DFT results

## Pt (space group Fm-3m), +1.5% biaxial strain in the (111) plane
PBEsol results
phonon-limited in-plane resistivity ρab at 300 K: 8.432 micro-ohm cm
phonon-limited electrical resistivity ρc at 300 K: 7.403 micro-ohm cm
λ: 0.547
electron mean free path at 300 K: 5.881 nm
experimental value: unstrained Pt (Fm-3m): resistivity 10.6 μΩ cm (wire), electron–phonon coupling constant 0.6 (empirical, from tunnelling, Tc and specific heat)

## V2NiCu (space group P4/mmm)
r2SCAN results
phonon-limited in-plane resistivity ρab at 300 K: 17.29 micro-ohm cm
phonon-limited electrical resistivity ρc at 300 K: 22.69 micro-ohm cm
λ: 0.484
electron mean free path at 300 K: 4.492 nm

## lutetium nickel borocarbide (LuNi2B2C) (space group I4/mmm)
r2SCAN results
phonon-limited in-plane resistivity ρab at 300 K: 46.80 micro-ohm cm
phonon-limited electrical resistivity ρc at 300 K: 48.18 micro-ohm cm
λ: 1.377
electron mean free path at 300 K: 2.717 nm
experimental value: resistivity 46.8 μΩ cm (single crystal, in the basal plane, 295 K, in-plane resistivity), resistivity 47 μΩ cm (single crystal, 300 K), electron–phonon coupling constant 1.14 (single crystal, by McMillan's formula, from Tc and the Debye temperature)

## HfCd (space group P4/nmm)
r2SCAN results
phonon-limited in-plane resistivity ρab at 300 K: 15.47 micro-ohm cm
phonon-limited electrical resistivity ρc at 300 K: 22.70 micro-ohm cm
λ: 0.333
electron mean free path at 300 K: 11.96 nm

## ZrAuIn (space group P63mc)
r2SCAN results
remark: doubtful
phonon-limited in-plane resistivity ρab at 300 K: 42.21 micro-ohm cm
phonon-limited electrical resistivity ρc at 300 K: 78.16 micro-ohm cm
λ: 0.200
electron mean free path at 300 K: 14.43 nm

## Ti6Al2C (space group P-62m), on the lattice of Ti6Ga2C
r2SCAN results
phonon-limited in-plane resistivity ρab at 300 K: 181.0 micro-ohm cm
phonon-limited electrical resistivity ρc at 300 K: 17.87 micro-ohm cm
λ: 0.315
electron mean free path at 300 K: 3.545 nm

## NbRuCu2 (space group P4/mmm)
r2SCAN results
remark: doubtful
phonon-limited in-plane resistivity ρab at 300 K: 20.65 micro-ohm cm
phonon-limited electrical resistivity ρc at 300 K: 43.76 micro-ohm cm
λ: 0.537
electron mean free path at 300 K: 4.087 nm

## hexagonal Sc3In (space group P63/mmc)
r2SCAN results
remark: doubtful
phonon-limited in-plane resistivity ρab at 300 K: 103.5 micro-ohm cm
phonon-limited electrical resistivity ρc at 300 K: 121.3 micro-ohm cm
λ: 0.680
electron mean free path at 300 K: 1.414 nm

## SrCuSi (space group P-6m2)
PBEsol results
phonon-limited in-plane resistivity ρab at 300 K: 12.94 micro-ohm cm
phonon-limited electrical resistivity ρc at 300 K: 129.4 micro-ohm cm
λ: 0.378
electron mean free path at 300 K: 7.663 nm

## ε-Hf3N2
PBEsol results
phonon-limited in-plane resistivity ρab at 300 K: 45.43 micro-ohm cm
phonon-limited electrical resistivity ρc at 300 K: 25.08 micro-ohm cm
λ: 0.317
electron mean free path at 300 K: 6.460 nm

## Mg6CuZn (space group I4/mmm)
r2SCAN results
phonon-limited in-plane resistivity ρab at 300 K: 6.342 micro-ohm cm
phonon-limited electrical resistivity ρc at 300 K: 6.424 micro-ohm cm
λ: 0.346
electron mean free path at 300 K: 16.01 nm

## TiNb5Sb2 (space group P-4m2)
r2SCAN results
remark: doubtful
phonon-limited in-plane resistivity ρab at 300 K: 142.3 micro-ohm cm
phonon-limited electrical resistivity ρc at 300 K: 113.5 micro-ohm cm
λ: 0.886
electron mean free path at 300 K: 1.462 nm

## Y2PdRh (space group P4/mmm)
r2SCAN results
phonon-limited in-plane resistivity ρab at 300 K: 11.43 micro-ohm cm
phonon-limited electrical resistivity ρc at 300 K: 9.738 micro-ohm cm
λ: 0.283
electron mean free path at 300 K: 11.42 nm

## Nb3Cu2 (space group I4/mmm), in the unit cell of V3Cu2
PBEsol results
phonon-limited in-plane resistivity ρab at 300 K: 13.18 micro-ohm cm
phonon-limited electrical resistivity ρc at 300 K: 17.32 micro-ohm cm
λ: 0.540
electron mean free path at 300 K: 6.556 nm

## LiZn3 (space group P63/mmc)
PBEsol results
phonon-limited in-plane resistivity ρab at 300 K: 6.404 micro-ohm cm
phonon-limited electrical resistivity ρc at 300 K: 6.506 micro-ohm cm
λ: 0.341
electron mean free path at 300 K: 16.34 nm

## SrAuNiZn (space group R3m)
PBEsol results
remark: doubtful
phonon-limited in-plane resistivity ρab at 300 K: 28.09 micro-ohm cm
phonon-limited electrical resistivity ρc at 300 K: 139.3 micro-ohm cm
λ: 0.744
electron mean free path at 300 K: 3.558 nm

## hafnium indium carbide MAX phase
r2SCAN results
phonon-limited in-plane resistivity ρab at 300 K: 9.087 micro-ohm cm
phonon-limited electrical resistivity ρc at 300 K: 44.97 micro-ohm cm
λ: 0.173
electron mean free path at 300 K: 16.43 nm
experimental value: resistivity 19 μΩ cm (300 K), resistivity 55 μΩ cm (211 MAX phase, 300 K)

## BaZn2Si2 (space group I4/mmm)
PBEsol results
phonon-limited in-plane resistivity ρab at 300 K: 18.90 micro-ohm cm
phonon-limited electrical resistivity ρc at 300 K: 29.82 micro-ohm cm
λ: 0.296
electron mean free path at 300 K: 12.40 nm

## BaLa3Al8 (space group P3m1)
r2SCAN results
phonon-limited in-plane resistivity ρab at 300 K: 77.29 micro-ohm cm
phonon-limited electrical resistivity ρc at 300 K: 72.55 micro-ohm cm
λ: 0.695
electron mean free path at 300 K: 2.889 nm

## AlZr6Sn (space group P-6m2)
r2SCAN results
phonon-limited in-plane resistivity ρab at 300 K: 119.3 micro-ohm cm
phonon-limited electrical resistivity ρc at 300 K: 38.97 micro-ohm cm
λ: 0.449
electron mean free path at 300 K: 3.772 nm

## palladium cobalt oxide (CoPdO2) (space group R-3m), in the unit cell of RhPdO2
r2SCAN results
phonon-limited in-plane resistivity ρab at 300 K: 11.66 micro-ohm cm
phonon-limited electrical resistivity ρc at 300 K: 1032 micro-ohm cm
λ: 0.137
electron mean free path at 300 K: 15.36 nm
experimental value: unstrained CoPdO2 (delafossite, R-3m): resistivity 2100 μΩ cm (along c, 298 K); unstrained CoPdO2 (R-3m): resistivity 3.05 μΩ cm (in the basal plane, 295 K, ion-beam-patterned bars)

## In2GaTe3 (space group P-3m1), +2% biaxial strain in the (0001) plane, other dimensions held
PBEsol results
phonon-limited in-plane resistivity ρab at 300 K: 31.21 micro-ohm cm
phonon-limited electrical resistivity ρc at 300 K: 31.27 micro-ohm cm
λ: 0.723
electron mean free path at 300 K: 4.936 nm

## LaGe2Al2 (space group I4/mmm)
r2SCAN results
phonon-limited in-plane resistivity ρab at 300 K: 51.88 micro-ohm cm
phonon-limited electrical resistivity ρc at 300 K: 33.62 micro-ohm cm
λ: 0.878
electron mean free path at 300 K: 4.282 nm

## AuAg (space group I41/amd)
r2SCAN results
phonon-limited in-plane resistivity ρab at 300 K: 3.392 micro-ohm cm
phonon-limited electrical resistivity ρc at 300 K: 2.609 micro-ohm cm
λ: 0.183
electron mean free path at 300 K: 32.30 nm